compound, space group, case, theory, remark, result, experimental value
Rb2KAlF6, No. 225, -, DFT (PBEsol), -, energy of formation -3.18 eV/atom, -
copper indium sulfide, No. 194, -, SevenNet-l3i5 (machine-learned potential), -, volume 23.8 Å³/atom, CuInS2 (I-42d): volume = 21.20 Å³/atom (diffraction)
NbMnSi, No. 189, "+3% equibiaxial strain in (0001), other strain components zero", DFT (PBEsol), -, "density of states within about 0.2 eV of the Fermi level 0.791 states/eV per atom; spin polarisation near the Fermi level 48.57 %; largest spin moment on one atom 0.763 μB; energy relative to the unstrained cell 35.34 meV/atom; mean in-plane stress, positive in tension 13.34 GPa", -
WRuIr2O8, No. 47, ε_biax = -4.5% in the (001) plane, LAK, -, density of states within about 0.4 eV of the Fermi level 0.404 states/eV per atom, -
CeZn5, No. 191, "+2.4% equibiaxial strain in (11-20), other strain components zero", RPBE+D3, -, net moment 0.14 μB/atom, -
ZnCd5Te6, No. 157, -, r2SCAN meta-GGA, -, lattice constant a 7.927 Å; lattice constant c 7.511 Å; density 5.659 g/cm³; mean distance to the nearest neighbour 2.760 Å, -
MoReS2Se2, No. 156, -, r2SCAN meta-GGA, doubtful: it includes the strain energy of another functional's geometry, energy of formation -0.52 eV/atom, -
InGa3Al2P6, No. 156, -, DFT (PBEsol), -, bulk modulus 81 GPa, -
lanthanum aluminate, No. 140, -, r2SCAN meta-GGA, doubtful: it includes the strain energy of another functional's geometry, energy of formation -3.69 eV/atom, LaAlO3 (R-3c): formation enthalpy = -3.7185 eV/atom (298 K)
cubic BaNbO3, -, ε_biax = -1% in the (001) plane, DFT (PBEsol), -, volume 13.4 Å³/atom, unstrained BaNbO3 (Pm-3m): volume = 13.18 Å³/atom (diffraction)
strontium iron niobate, No. 123, ε_biax = +3% in the (110) plane, MACE-MPA-0 (machine-learned potential), -, "energy relative to the unstrained cell 18.35 meV/atom; mean in-plane stress, positive in tension 7.160 GPa", -
Zn3SeTe2, No. 156, -, DFT (PBEsol), -, hole mass (harmonic mean over directions) 0.223 m_e, -
MoSSe, -, "sheet, +2% uniaxial strain in its plane, at right angles to a shortest lattice vector, other dimensions held", DFT (PBE), -, calculated smallest direct gap 1.598 eV, -
3C-aluminum nitride, -, ε_biax = +1.6% in the (001) plane, HSE06 hybrid DFT, -, calculated smallest direct gap 5.272 eV, "AlN (F-43m): smallest direct gap = 5.93 eV (film, spectroscopic ellipsometry)"
Sn2GeSiO8, No. 5, ε_biax = -1% in the (001) plane, MACE-MPA-0+D3(BJ) (machine-learned potential), -, volume 15.9 Å³/atom, -
wurtzite aluminum antimonide, -, -, DFT (PBE), -, elastic constant C33 104.5 GPa; elastic constant C44 22.99 GPa; Poisson's ratio (Hill average) 0.261; Vickers hardness (empirical estimate) 4.255 GPa; longitudinal speed of sound in a polycrystal 4.617 km/s; transverse speed of sound in a polycrystal 2.627 km/s, "AlSb (F-43m): Poisson's ratio = 0.268 (isotropic average of measured elastic constants), Knoop hardness = 4 GPa, longitudinal speed of sound = 4.91 km/s, transverse speed of sound = 2.84 km/s"
LaSc2RuO6, No. 146, +6.75% [0001]/[1-100] shear strain, HSE06+D3(BJ)-ATM, -, largest spin moment on one atom 0.637 μB, -
Ga4PAsSb2, No. 8, ε_biax = -1.6% in the (001) plane, DFT (PBEsol), -, "energy relative to the unstrained cell 4.798 meV/atom; mean in-plane stress, positive in tension -1.977 GPa", -
TiV2NbO8, No. 35, -, PET-OMat-S (machine-learned potential), without LO-TO splitting, top optical phonon 847 cm-1, -
RuCo, No. 166, -, DFT (PBEsol), not the ground state, volume 11.9 Å³/atom, -
Ba2Bi, No. 139, ε_biax = -1% in the (001) plane, DFT (PBE), -, "density of states within about 0.2 eV of the Fermi level 0.629 states/eV per atom; energy relative to the unstrained cell 1.236 meV/atom; mean in-plane stress, positive in tension -0.397 GPa", -
Y2ScAlO6, No. 187, under 1.5 GPa pressure, GW (G₀W₀@PBE), -, calculated band gap 5.48 eV, -
HfZrNb2N4, No. 25, -, PW91, -, density of states within about 0.2 eV of the Fermi level 0.439 states/eV per atom, -
V7WCN5, No. 38, -, SevenNet-0 (machine-learned potential), -, volume 10.0 Å³/atom, -